First-principles data

As measured, unstrained InVO4 (Cmcm) has a highest zone-centre phonon of 918 cm⁻¹ (Raman).
Task: estimate the r²SCAN result for wolframite-type InVO4 [P2/c] (-1.5% biaxial strain in the (001) plane) (remark: without LO-TO splitting).
Answer: highest optical phonon frequency at Γ 846 cm-1

Task: estimate the PET-OMat-S+D3(BJ) (machine-learned potential) result for orthorhombic BaSr₂CaSe₄ [Cmmm].
Answer: G_Hill 27.80 GPa, aggregate Young's modulus Y (VRH) 69.25 GPa, Γ-point frequency of the computational cell's topmost phonon branch 198.9 cm-1, Ba₃CaSe₄–Sr₃CaSe₄ mixing energy (Cmmm endmembers as reference) -3.309 meV atom⁻¹, Hill-averaged Poisson ratio 0.246 and longitudinal sound speed in the polycrystalline material 4.240 km s⁻¹

Task: estimate the HSE06+D3(BJ) result for monoclinic Bi₄SOSe₂Cl₄ [Cm] (uniaxial [001] strain of +3%).
Answer: calculated min. direct gap 2.342 eV

Task: estimate the HISS+SOC result for RhNi2AgAl4 [P4/mmm].
Answer: calculated energy band gap 0.00 eV

Q: What does optB86b-vdW give for tetragonal AlPt [P4/mmm]?
A: The electronic density of states near the Fermi level (within about 0.4 eV) is 0.344 states/eV per atom.

Q: What does HISS give for tetragonal Sn₂PbSi₅ [P4̄2m]?
A: The volume is 25.2 A^3/atom.

Q: What does r²SCAN-L give for trigonal Co₂SnSi₂ [P3̄m1]?
A: The electronic density of states near the Fermi level (within about 0.2 eV) is 0.383 states/eV per atom.

Task: estimate the HLE16 result for monoclinic AlPSeS₂ [C2/m] (remark: doubtful).
Answer: direction-averaged hole mass mh (harmonic mean) 0.698 m₀

Task: estimate the r²SCAN+D3(BJ) result for tetragonal K₂Li₂SeTe [P4mm] (uniaxial [110] strain of -1.2%).
Answer: softest optical mode frequency at q = 0 (negative if unstable) 81.38 cm-1, average high-frequency dielectric constant 3.962 and n∞ (orientational average) 1.991

Task: estimate the PET-OMat-S (machine-learned potential) result for tetragonal MnCo₂Al₃ [P4/mmm].
Answer: softest optical mode frequency at q = 0 (negative if unstable) 158.6 cm-1

Task: estimate the PET-MAD-S 1.6+D3(BJ) (machine-learned potential) result for LiNbRhGa [F-43m].
Answer: formation energy -0.51 eV atom⁻¹

Task: estimate the optB86b-vdW result for cubic PdAu₇ [Fm3̄m].
Answer: calculated energy band gap 0.00 eV

Task: estimate the LDA result for cubic LiIn₂AlCl₆ [Fm3̄m].
Answer: calculated energy band gap 2.97 eV

Task: estimate the LC-ωPBE result for Na2ThAs2 [P-3m1] (+2.4% biaxial strain in the (11-20) plane).
Answer: volume 26.7 A^3/atom

Q: What does GGA-PBEsol give for hexagonal InSn [P6₃/mmc] (remark: without LO-TO splitting)?
A: The highest optical phonon frequency at Γ is 126 cm-1.

Task: estimate the r²SCAN result for orthorhombic SrCuH₃ [Cmc2₁] (pressurized to 5 GPa).
Answer: distance from hydrogen to the furthest atom in its first coordination sphere 1.657 Å and volumetric change -9.001 %

Task: estimate the GGA-PBEsol result for tetragonal Sc₃NiZn₂ [P4/mmm].
Answer: softest optical mode frequency at q = 0 (negative if unstable) 99.01 cm-1

Task: estimate the MEAM (force field) result for orthorhombic Ti₃Co [Immm] (remark: doubtful: it relaxed to a cell whose proportions differ from the given one's by over 8%; without LO-TO splitting).
Answer: highest optical phonon frequency at Γ 320 cm-1

Task: estimate the BLYP result for triclinic Ca₂C₄N₄Se₃S [P1] (remark: doubtful).
Answer: me* 1.51 m₀

Q: What does rVV10 give for rhombohedral GeSb₂Te₄ [R3m] (uniaxial [112̄0] strain of +1%)?
A: The softest optical mode frequency at q = 0 (negative if unstable) is 31.62 cm-1.

Task: estimate the MACE-MPA-0 (machine-learned potential) result for tetragonal MgZn₄Te₅ [I4̄m2].
Answer: elastic constant C44 24.70 GPa, Hill-averaged Poisson ratio 0.317, longitudinal sound speed in the polycrystalline material 3.691 km s⁻¹, aggregate shear-wave velocity VS 1.911 km s⁻¹ and Debye temperature from elastic constants 203.2 K

Q: What does HSE give for YOsGe3 [I4mm]?
A: The softest optical mode frequency at q = 0 (negative if unstable) is 92.00 cm-1.

Task: estimate the r²SCAN result for monoclinic MgTl₂Cl₄ [C2/m].
Answer: direction-averaged hole mass mh (harmonic mean) 1.022 m₀

Q: What does HSE give for trigonal InGa₄AlSb₆ [P3m1]?
A: The calculated energy band gap is 0.49 eV.